{"formula": "Co2NbTe2", "sg": "Pnma", "xc": "r²SCAN+rVV10", "average volume per atom [Å^3/atom]": 19.9}
{"formula": "H2LaPtTl", "sg": "P63/mmc", "xc": "DFT-r2SCAN", "average volume per atom [Å^3/atom]": 16.4}
{"formula": "Au7Cu", "sg": "Fm-3m", "xc": "DFT-r2SCAN", "average volume per atom [Å^3/atom]": 16.9}
{"formula": "SrZrGe2O7", "sg": "P21/c", "xc": "DFT-r2SCAN", "average volume per atom [Å^3/atom]": 14.2}
{"formula": "Hf2TiO6", "sg": "Pbcn", "xc": "r²SCAN+rVV10", "average volume per atom [Å^3/atom]": 11.3}
{"formula": "PbRhTb", "sg": "P-62m", "xc": "DFT-r2SCAN", "average volume per atom [Å^3/atom]": 21.8}
{"formula": "BGa3N4", "sg": "Cm", "xc": "DFT-r2SCAN", "average volume per atom [Å^3/atom]": 9.9}
{"formula": "AsSbSe2Te", "sg": "R3m", "xc": "rev-vdW-DF2", "average volume per atom [Å^3/atom]": 26.7}
{"formula": "IrMn3Sc2", "sg": "C2/m", "xc": "DFT-r2SCAN", "average volume per atom [Å^3/atom]": 16.3}
{"formula": "Bi24Ga7LuO48", "sg": "Cm", "xc": "r²SCANh", "average volume per atom [Å^3/atom]": 15.8}
{"formula": "InPaRu2", "sg": "Fm-3m", "xc": "DFT-r2SCAN", "average volume per atom [Å^3/atom]": 18.4}
{"formula": "CHf2N", "sg": "R-3m", "xc": "DFT-r2SCAN", "average volume per atom [Å^3/atom]": 12.1}
{"formula": "CaPb2", "sg": "C2/m", "xc": "r²SCAN+rVV10", "average volume per atom [Å^3/atom]": 29.3}
{"formula": "Co16Ge7Zr6", "sg": "Fm-3m", "xc": "DFT-r2SCAN", "average volume per atom [Å^3/atom]": 13.4}
{"formula": "NiCr2Se4", "sg": "Fd-3m", "xc": "DFT-r2SCAN", "average volume per atom [Å^3/atom]": 19.7}
{"formula": "spinel Ni3O4", "xc": "DFT-r2SCAN", "average volume per atom [Å^3/atom]": 9.5}
{"formula": "Ag2Se3Si", "sg": "Cmc21", "xc": "DFT-r2SCAN", "average volume per atom [Å^3/atom]": 24.7}
{"formula": "MoN2Ti", "sg": "P4/mmm", "xc": "DFT-r2SCAN", "average volume per atom [Å^3/atom]": 9.9}
{"formula": "Al12HfO24Se2Sr7", "sg": "Cm", "xc": "DFT-r2SCAN", "average volume per atom [Å^3/atom]": 17.3}
{"formula": "LiY12Co6", "sg": "Im-3", "xc": "DFT-r2SCAN", "average volume per atom [Å^3/atom]": 24.6}
{"formula": "BiLuTe3", "sg": "R3m", "xc": "r²SCAN+rVV10", "average volume per atom [Å^3/atom]": 33.8}
{"formula": "Al8Cu", "sg": "I4/mmm", "xc": "DFT-r2SCAN", "average volume per atom [Å^3/atom]": 15.4}
{"formula": "Cl6Cs4V", "sg": "R-3c", "xc": "r²SCAN+rVV10", "average volume per atom [Å^3/atom]": 34.0}
{"formula": "Ba2Pb(AsO4)2", "sg": "R-3m", "xc": "DFT-PBEsol", "average volume per atom [Å^3/atom]": 15.1}
{"formula": "Ag4As2Ba", "sg": "R-3m", "xc": "DFT-r2SCAN", "average volume per atom [Å^3/atom]": 22.2}
{"formula": "Zn2MnTa2O8", "sg": "C2/c", "expt.": "volume = 11.48 Å³/atom (diffraction)", "xc": "r²SCAN+rVV10", "average volume per atom [Å^3/atom]": 11.4}
{"formula": "β-Cu3Ti", "xc": "DFT-r2SCAN", "average volume per atom [Å^3/atom]": 12.7}
{"formula": "O4VZr", "sg": "P2/c", "xc": "r²SCAN+rVV10", "average volume per atom [Å^3/atom]": 10.3}
{"formula": "CeNi", "sg": "Cmcm", "xc": "DFT-r2SCAN", "average volume per atom [Å^3/atom]": 20.5}
{"formula": "CaCuO4V", "sg": "Cmcm", "xc": "DFT-r2SCAN", "average volume per atom [Å^3/atom]": 12.8}
{"formula": "Ba3Ir2NiO9", "sg": "P63/mmc", "xc": "DFT-r2SCAN", "average volume per atom [Å^3/atom]": 13.6}
{"formula": "Th2ZnGa3", "sg": "Fmmm", "xc": "DFT-r2SCAN", "average volume per atom [Å^3/atom]": 22.2}